First-principles data

Within MS0, hexagonal TaTi5 (P6/mmm, No. 191) is found to have an average DOS within approximately ±0.2 eV of the Fermi level of 1.027 states/eV per atom. Within r2SCAN meta-GGA, cubic TaIrCu4 (F-43m, No. 216) is found to have an average DOS within approximately ±0.2 eV of the Fermi level of 0.204 states/eV per atom, a G_Hill of 99.03 GPa, a Hill Young's modulus E_H of 260.4 GPa, a single-crystal elastic constant C11 of 386.1 GPa, a single-crystal elastic constant C12 of 158.6 GPa and a single-crystal elastic constant C44 of 90.27 GPa. rhombohedral Sc6MnZnN2 (R32, No. 155) was studied in AM05, where its average DOS within approximately ±0.2 eV of the Fermi level equals 1.027 states/eV per atom, its spin polarisation in the vicinity of the Fermi level equals -18.10 % and its highest spin magnetic moment among all atomic sites equals 3.885 μB. hexagonal YAgSn (P63mc, No. 186) (+3.6% biaxial strain in the (0001) plane) was studied in GGA-PBEsol, where its average DOS within approximately ±0.2 eV of the Fermi level equals 0.209 states/eV per atom, its energy relative to the unstrained structure equals 33.25 meV per atom and its mean in-plane stress σ_∥ (positive = tensile) equals 6.064 GPa. Within WC, Mn2Fe3Al4 (P-3m1) is found to have an average DOS within approximately ±0.2 eV of the Fermi level of 0.862 states/eV per atom, a spin polarisation in the vicinity of the Fermi level of -25.57 % and a highest spin magnetic moment among all atomic sites of 1.704 μB. Within rSCAN, rhombohedral Ti6GaN (R-3, No. 148) is found to have an average DOS within approximately ±0.2 eV of the Fermi level of 0.842 states/eV per atom. Pd3Se4 (C2/m) was studied in r2SCAN+rVV10, where its average DOS within approximately ±0.2 eV of the Fermi level equals 0.447 states/eV per atom. Within SOGGA, tetragonal Sr2RuO4 (I4/mmm, No. 139) (at 15 GPa) is found to have an average DOS within approximately ±0.2 eV of the Fermi level of 0.412 states/eV per atom. rhombohedral ReB3 (R-3m, No. 166) (+3% biaxial strain in the (0001) plane) was studied in SCAN, where its average DOS within approximately ±0.2 eV of the Fermi level equals 0.342 states/eV per atom. cubic Co4N (Pm-3m, No. 221) was studied in AM05+SOC, where its average DOS within approximately ±0.2 eV of the Fermi level equals 1.359 states/eV per atom, its highest spin magnetic moment among all atomic sites equals 1.893 μB and its largest magnitude of the atomic orbital moment μ_L equals 0.147 μB. In experiments on Co4N (Pm-3m), the ordered moment is 1.75 μB (film, for Co, 17 K, polarised neutron reflectivity at 0.5 T). hexagonal Fe6AlSi (P-6m2, No. 187) was studied in MS2, where its average DOS within approximately ±0.2 eV of the Fermi level equals 0.528 states/eV per atom, its spin polarisation in the vicinity of the Fermi level equals -11.33 % and its highest spin magnetic moment among all atomic sites equals 2.182 μB. monoclinic Cs2CuTe2 (C2/m, No. 12) was studied in GGA-PBEsol, where its average DOS within approximately ±0.2 eV of the Fermi level equals 0.408 states/eV per atom. Ti2Pb (Cmcm) was studied in GGA-PBEsol, where its average DOS within approximately ±0.2 eV of the Fermi level equals 1.171 states/eV per atom. Within HSE06 hybrid DFT, trigonal Nb3ZrBi2P2 (P3m1, No. 156) is found to have an average DOS within approximately ±0.2 eV of the Fermi level of 0.438 states/eV per atom. Within GGA-PBEsol, rhombohedral SrY4Se5 (R-3m, No. 166) (+1.5% shear strain between [0001] and [1-100]) is found to have an average DOS within approximately ±0.2 eV of the Fermi level of 0.387 states/eV per atom, an energy relative to the unstrained structure of 1.094 meV per atom and a stress in shear of 0.966 GPa. AgSO4 (I-4) was studied in rMS-RPBEl (remark: doubtful: it relaxed to a cell whose proportions differ from the given one's by over 8%), where its average DOS within approximately ±0.2 eV of the Fermi level equals 0.637 states/eV per atom. Within mTASK, rhombohedral CsTcF6 (R-3m, No. 166) (remark: doubtful: a missing or small moment may come from starting with too little spin, or none) is found to have an average DOS within approximately ±0.2 eV of the Fermi level of 2.053 states/eV per atom. Within GGA-PBEsol, rhombohedral ordered PbGe0.5Si0.5 (R3m, No. 160) is found to have an average DOS within approximately ±0.2 eV of the Fermi level of 0.234 states/eV per atom. tetragonal Mg5Zr4 (I4/mmm, No. 139) (+1% biaxial strain in the (110) plane) was studied in WC, where its average DOS within approximately ±0.2 eV of the Fermi level equals 0.723 states/eV per atom. Pt5InGe (P4/mmm) (+1.5% biaxial strain in the (001) plane) was studied in r2SCAN meta-GGA, where its average DOS within approximately ±0.2 eV of the Fermi level equals 0.496 states/eV per atom, its energy relative to the unstrained structure equals 6.182 meV per atom and its mean in-plane stress σ_∥ (positive = tensile) equals 3.825 GPa. rhombohedral La2Pd (R-3m, No. 166) was studied in GGA-PBEsol, where its average DOS within approximately ±0.2 eV of the Fermi level equals 1.235 states/eV per atom and its ⟨v_F⟩ equals 3.620 10⁵ m/s. hexagonal SrLa2Cu3Ag3 (P-62m, No. 189) was studied in DFT-LDA, where its average DOS within approximately ±0.2 eV of the Fermi level equals 0.668 states/eV per atom. Within DFT-LDA, NbSn2Se2Te4 (P3m1) is found to have an average DOS within approximately ±0.2 eV of the Fermi level of 0.766 states/eV per atom. Within GGA-PBEsol, In3B2N5 (C2/m) is found to have an average DOS within approximately ±0.2 eV of the Fermi level of 0.092 states/eV per atom. Within GGA-PBEsol, tetragonal Ru4CoAu4 (I4/mmm, No. 139) (-3.6% biaxial strain in the (100) plane, other dimensions held) is found to have an average DOS within approximately ±0.2 eV of the Fermi level of 1.140 states/eV per atom, a spin polarisation in the vicinity of the Fermi level of -26.50 %, a highest spin magnetic moment among all atomic sites of 1.784 μB, an energy relative to the unstrained structure of 70.77 meV per atom and a mean in-plane stress σ_∥ (positive = tensile) of -23.65 GPa. tetragonal VNi2Si2 (I4/mmm, No. 139) was studied in TM, where its average DOS within approximately ±0.2 eV of the Fermi level equals 0.347 states/eV per atom, its spin polarisation in the vicinity of the Fermi level equals -51.38 % and its highest spin magnetic moment among all atomic sites equals 0.858 μB. NaCl-type ZnSe was studied in DFT-LDA, where its average DOS within approximately ±0.2 eV of the Fermi level equals 0.371 states/eV per atom and its ⟨v_F⟩ equals 4.971 10⁵ m/s. Within r2SCAN+D3(BJ), cubic HgF (Fm-3m, No. 225) is found to have an average DOS within approximately ±0.2 eV of the Fermi level of 0.429 states/eV per atom, a ⟨v_F⟩ of 5.867 10⁵ m/s and a total energy with respect to the I4/mmm structure of 419.6 meV per atom. Ti2Co3Ni2Al3 (P4mm) was studied in GGA-PBEsol (remark: doubtful: the run may have ended in a false, metastable or unconverged electronic or spin state), where its average DOS within approximately ±0.2 eV of the Fermi level equals 0.797 states/eV per atom and its highest spin magnetic moment among all atomic sites equals 0.000 μB. rhombohedral Sr2PtAl (R3m, No. 160) (+1.2% biaxial strain in the (0001) plane) was studied in HSE06 hybrid DFT, where its average DOS within approximately ±0.2 eV of the Fermi level equals 0.680 states/eV per atom, its ⟨v_F⟩ equals 5.303 10⁵ m/s, its energy relative to the unstrained structure equals 2.923 meV per atom and its mean in-plane stress σ_∥ (positive = tensile) equals 1.012 GPa. Within DFT-LDA, tetragonal Sn3Te (P4/mmm, No. 123) (remark: doubtful) is found to have an average DOS within approximately ±0.2 eV of the Fermi level of 0.484 states/eV per atom and a ⟨v_F⟩ of 7.844 10⁵ m/s. CaLaSe2 (P4/mmm) (+0.75% biaxial strain in the (001) plane) was studied in v2-sregTM, where its average DOS within approximately ±0.2 eV of the Fermi level equals 0.361 states/eV per atom and its ⟨v_F⟩ equals 6.798 10⁵ m/s.